* ordered GeS0.5Se0.5 (space group Pmc2_1, no. 26), atomically thin sheet, N = 3 layers: rVV10 (remark: doubtful) IP 4.7 eV [expt.: GeS0.5Se0.5 (alloy, Pnma): ionisation energy 5.6 eV (XPS)]
* Sn3Se4S2, atomically thin sheet: DFT-PBE IP 6.2 eV
* Al3P2As, (100) surface slab, film thickness ~8 Å, {110}-oriented with respect to the parent cubic axes, N in place of the outermost As: DFT-PBE IP 5.3 eV
* zinc blende MgSe, (110) surface, thickness t = 10.5 Å: HSE06@PBE IP 6.8 eV
* ordered Sc0.5Al0.5N (space group P3m1, no. 156), (11-20) surface, thickness t = 5.0 Å: revPBE IP 4.2 eV
* InS, sheet: HSEsol IP 7.0 eV
* CrBr3 (space group R-3, no. 148), atomically thin sheet, N = 2 layers: DFT-r2SCAN IP 6.9 eV
* NbNO (space group I4_1md, no. 109), (100) surface, thickness t = 7.8 Å: DFT-PBE IP 6.3 eV
* AlN, atomically thin sheet: DFT (LDA) IP 5.5 eV
* WS2 (space group P6_3/mmc, no. 194), atomically thin sheet, N = 3 layers: rev-vdW-DF2 IP 5.3 eV [expt.: WS2 (R3m): ionisation energy 5.74 eV (film, 1 layer)]
* PbHgS2 (space group R3m), (11-20) surface, 4.1 Å film: DFT-r2SCAN IP 5.4 eV
* rhombohedral GeTe, (11-20) surface, thickness t = 10.6 Å: HSEsol IP 5.2 eV
* TiGe2O6 (space group C2, no. 5), (001) surface, thickness t = 11.6 Å: DFT (LDA) (remark: doubtful: the cells may differ in a second way, such as a distortion that only some of them made, so their differences needn't come from the stated change) IP 8.6 eV
* KInTe2 (space group I4/mcm, no. 140), (101) surface, thickness t = 8.3 Å: DFT-PBEsol IP 4.7 eV
* MgGeO2 (space group Pnma, no. 62), (001) surface, thickness t = 15.1 Å: PBE0@PBE IP 6.1 eV
* Li3Cl2I (space group I4/mmm, no. 139), (100) surface, thickness t = 11.6 Å: HSEsol IP 5.8 eV
* Si2N2O, (110) surface slab, t ≈ 14 Å, outermost N atoms replaced with P: PBEsol+D3 IP 5.6 eV
* Sb2S3 (space group R-3m, no. 166), atomically thin sheet, N = 3 layers: PBE+D3(BJ) IP 5.5 eV
* Cd2I2BrCl, sheet: DFT-r2SCAN IP 6.7 eV
* GaAlSbAs (space group R3m), (11-20) surface, 4.2 Å film: DFT-r2SCAN IP 5.4 eV
* beta-Si3N4, (0001) surface, thickness t = 4.4 Å: PW91 IP 5.9 eV
* InTe, sheet: DFT-PBE IP 5.4 eV
* ordered Sn0.25Ge0.75O, atomically thin sheet: DFT-HSE06 (remark: doubtful) IP 6.0 eV
* ordered In0.4Ga0.6As (space group C2, no. 5), (100) surface, thickness t = 18.5 Å: HSE06@PBE IP 5.1 eV
* BiSb3Te6, atomically thin sheet: SCAN IP 5.0 eV
* zircon-type LaVO4, (110) surface, thickness t = 5.3 Å: DFT (LDA) IP 7.3 eV
* Mo2S2SeTe, sheet: DFT-HSE06 (remark: doubtful) IP 5.3 eV
* brucite-type H2NiO2, atomically thin sheet, number of layers: 1: PW91 IP 2.4 eV
* orthorhombic GeS (space group Pnma, no. 62), atomically thin sheet, N = 3 layers: rev-vdW-DF2 IP 5.1 eV [expt.: GeS (orthorhombic layered, Pnma): ionisation energy 5.74 eV (XPS)]
* ordered MoTe0.5S1.5, atomically thin sheet: DFT-PBE IP 5.4 eV
* ordered Sr0.5Ca0.5H2, (010) surface slab, slab thickness of about 14 Å, surface indexed in the ordered cell: DFT-PBEsol IP 3.9 eV
* Sb2Se2Te (space group R-3m, no. 166), atomically thin sheet, N = 2 layers: PBE+D3 IP 5.1 eV